DFT results

compound & symmetry & system & functional & remark & result & experimental value \\
\hline
ordered Ga$_{0.25}$Sc$_{0.75}$N & Imm2 & - & DFT (r2SCAN) & - & hole conductivity effective mass (directional harmonic mean) 0.408 mₑ & - \\
Ti2PtNiSi2 & R3m & +2.4% uniaxial strain along [11-20], other dimensions held & DFT-PBEsol & - & median energy of optical transitions 2.603 eV; E$_{strain}$ 7.287 meV per atom; tension-positive uniaxial stress 6.550 GPa & - \\
Sc$_{2}$CuAl$_{3}$ intermetallic & P3m1 & - & N12 & - & formation energy per atom -0.44 eV per atom & - \\
Sn6CO2 & P-31m & - & mBEEF & - & volume per atom 20.0 Å³/atom & - \\
TiIrO3 & R-3m & - & DFT-PBEsol & doubtful & DOS near E$_{F}$ (about ±0.2 eV) 0.778 states/eV per atom; largest atomic spin magnetic moment 0.880 μB & - \\
PbHg2SeTe2 & P3m1 & - & DFT (r2SCAN) & - & volume per atom 36.8 Å³/atom & - \\
U$_{2}$RuGa$_{8}$ intermetallic & P4/mmm & [001] axis strained uniaxially by +1.6% & DFT (LDA) & not the ground state; doubtful & largest atomic spin magnetic moment 1.027 μB; E$_{strain}$ 1.893 meV per atom; tension-positive uniaxial stress 2.062 GPa & - \\
ordered Hf$_{0.75}$Ti$_{0.25}$O$_{2}$ & R-3m & at 12 gigapascals & DFT (r2SCAN) & - & hole conductivity effective mass (directional harmonic mean) 0.737 mₑ & - \\
magnesium cadmium zinc sulfide (Mg$_{2}$Cd$_{2}$ZnS$_{5}$) & P1 & - & hybrid DFT (HSE06) & - & volume per atom 23.1 Å³/atom & - \\
Mn$_{2}$Zr$_{2}$CGe$_{2}$ & I4/mmm & - & DFT-PBEsol & - & net magnetization 0.30 μ_B/atom & - \\
indium telluride (In$_{3}$Te$_{4}$) & R-3m & [0001] axis strained uniaxially by +3% & vdW-DF & - & DOS near E$_{F}$ (about ±0.2 eV) 0.200 states/eV per atom & - \\
CaIn3 & Pm-3m & on the lattice of CaPb3 & DFT (r2SCAN) & - & aggregate compressional wave velocity V$_{P}$ 2.633 km s⁻¹; polycrystalline transverse sound velocity 1.508 km s⁻¹; elastic Debye temperature θ$_{D}$ 160.8 K & - \\
FePSe & P21/c & +1.5% uniaxial strain along [001] & B1WC & - & computed smallest valence-to-conduction band gap at the same k-point 1.570 eV & - \\
Cs4SrCaMg2Bi4 & Ama2 & - & SevenNet-0 (machine-learned potential) & doubtful: it relaxed to a cell whose proportions differ from the given one's by over 8% & volume per atom 44.5 Å³/atom & - \\
Nb$_{2}$Pt$_{3}$S$_{4}$Se$_{6}$ & P3m1 & with the lattice vectors of V$_{2}$Pt$_{3}$S$_{4}$Se$_{6}$ & rev-vdW-DF2 & - & average nearest-neighbor distance ⟨d$_{NN}$⟩ 2.503 angstrom; mean distance between the niobium site and the 6 closest atoms 2.551 angstrom & - \\
RuAsS & P2$_{1}$ & with the lattice vectors of RuAsSe & hybrid DFT (HSE06) & - & computed smallest valence-to-conduction band gap at the same k-point 1.924 eV & - \\
Cu$_{4}$SrCS & P-6m2 & - & SCAN & - & DOS near E$_{F}$ (about ±0.2 eV) 0.222 states/eV per atom & - \\
hafnium tin platinum selenide (HfSn$_{2}$PtSe$_{8}$) & P3m1 & - & mBEEF & - & hole conductivity effective mass (directional harmonic mean) 1.481 mₑ & - \\
Mn$_{2}$Pd$_{3}$Ag$_{4}$Au$_{2}$ intermetallic & C2/m & ferromagnetically ordered & DFT (LDA) & - & DOS near E$_{F}$ (about ±0.4 eV) 0.412 states/eV per atom; spin polarisation in the vicinity of the Fermi level -26.92 %; largest atomic spin magnetic moment 3.903 μB & - \\
Na$_{4}$Y$_{2}$ScInS$_{8}$ & C2/m & - & hybrid DFT (HSE06) & - & computed bandgap energy 2.21 eV & - \\
Pb$_{3}$ZnSSe$_{3}$ & Cm & - & DFT-PBEsol & - & electron effective mass m* 0.26 mₑ & - \\
Rb$_{2}$K$_{2}$AuBr$_{2}$Cl & P2/m & (001) in-plane biaxial strain of +3.6% & DFT (r2SCAN) & - & E$_{strain}$ 5.095 meV per atom; mean in-plane normal stress in the tension-positive convention 0.602 GPa & - \\
VSe & P63/mmc & -2% biaxial strain in the (0001) plane & PET-OMat-S (machine-learned potential) & not the ground state & volume per atom 17.5 Å³/atom & unstrained VSe (P63/mmc): volume 16.59 Å³/atom (diffraction) \\
LuScCu$_{2}$O$_{2}$Se$_{2}$ & P4mm & - & hybrid DFT (HSE06) & - & computed smallest valence-to-conduction band gap at the same k-point 2.328 eV; median energy of optical transitions 6.385 eV & - \\